GFN1-xTB (tight binding) run on GaB4As5 (space group No. 8) finished: theoretical widest DOS gap near the Fermi level EF = 0.230 eV, theoretical HOMO-LUMO energy gap ΔEHL = 0.230 eV
DSH run on sodium aurate (space group No. 63), neutral Au-site vacancy (VAu), 48-atom cell (remark: doubtful) finished: theoretical widest DOS gap near the Fermi level EF = 1.438 eV
HSE06 run on Hf2N2O (space group I4/mmm), Se substituting for N, 1 in 10 finished: theoretical widest DOS gap near the Fermi level EF = 2.558 eV, theoretical HOMO-LUMO energy gap ΔEHL = 0.000 eV
HSE06 run on NaHgBiF6 (space group No. 143), neutral F self-interstitial (F_i), 27-atom cell finished: theoretical widest DOS gap near the Fermi level EF = 2.533 eV, theoretical HOMO-LUMO energy gap ΔEHL = 2.533 eV, net spin magnetic moment per cell = 1 μ_B, largest local spin magnetic moment μ_spin = 0.694 μ_B
HSE06 run on In2GaAl3As6 (space group P31m), neutral Al-on-As antisite (next to 1 Al, 1 Ga and 2 In), 36-atom cell finished: theoretical widest DOS gap near the Fermi level EF = 0.765 eV, theoretical HOMO-LUMO energy gap ΔEHL = 0.000 eV
r²SCAN run on SnGe2Te3 (space group No. 8), Li-on-Ge substitution (LiGe) (site 4 of 4), 1 in 12 finished: theoretical widest DOS gap near the Fermi level EF = 0.629 eV, theoretical HOMO-LUMO energy gap ΔEHL = 0.000 eV
SCAN+rVV10 run on tungsten trioxide (space group No. 60), Ti-on-W substitution (TiW), 1 in 8 (remark: doubtful: the k-mesh, or the interpolation on it, may be too coarse) finished: theoretical widest DOS gap near the Fermi level EF = 1.243 eV [experimental value: undoped WO3 (monoclinic, P21/c): band gap = 2.8 eV]
HSE06 run on NiAs-type MgTe (space group P63/mmc) finished: theoretical widest DOS gap near the Fermi level EF = 1.473 eV, theoretical HOMO-LUMO energy gap ΔEHL = 1.473 eV [experimental value: MgTe (F-43m): band gap = 3.6 eV]
LDA run on 2H-tungsten diselenide, Ni-on-W substitution (NiW), 1 in 18 (remark: doubtful: the moment doesn't fit the electron count, so bands are partly filled on this k-mesh) finished: theoretical widest DOS gap near the Fermi level EF = 0.273 eV, theoretical HOMO-LUMO energy gap ΔEHL = 0.000 eV [experimental value: undoped WSe2 (layer-type, P63/mmc): band gap = 1.2 eV]
vdW-DF-cx run on Rb2CuF5 (space group No. 123), neutral Cu self-interstitial (Cu_i), 32-atom cell finished: theoretical widest DOS gap near the Fermi level EF = 3.220 eV, theoretical HOMO-LUMO energy gap ΔEHL = 0.000 eV
HSE06 run on ilmenite-type ZnSnO3 (space group R-3), Zr substituting for Zn, 1 in 8 finished: theoretical widest DOS gap near the Fermi level EF = 2.187 eV, theoretical HOMO-LUMO energy gap ΔEHL = 1.549 eV [experimental value: undoped ZnSnO3 (R-3): band gap = 3.7 eV (powder, optical absorption)]
HISS run on Pb7SSe4Te2 (space group No. 107), neutral Pb-site vacancy (VPb) (site 3 of 7), 28-atom cell finished: theoretical widest DOS gap near the Fermi level EF = 0.733 eV, theoretical HOMO-LUMO energy gap ΔEHL = 0.733 eV
GAM run on FeSi2 (space group Cmce), Co substituting for Fe (site 2 of 2), 1 in 8 finished: theoretical widest DOS gap near the Fermi level EF = 0.332 eV, theoretical HOMO-LUMO energy gap ΔEHL = 0.000 eV [experimental value: undoped FeSi2 (β, Cmce): band gap = 0.85 eV (direct, approximate)]
HISS run on CZTS (space group No. 82) finished: theoretical widest DOS gap near the Fermi level EF = 1.812 eV, theoretical HOMO-LUMO energy gap ΔEHL = 1.812 eV
RS-DDH run on cesium nitrite (space group No. 152) finished: theoretical widest DOS gap near the Fermi level EF = 6.559 eV, theoretical HOMO-LUMO energy gap ΔEHL = 6.559 eV
r²SCAN run on MgCdZnSe3 (space group No. 8) finished: theoretical widest DOS gap near the Fermi level EF = 1.921 eV, theoretical HOMO-LUMO energy gap ΔEHL = 1.921 eV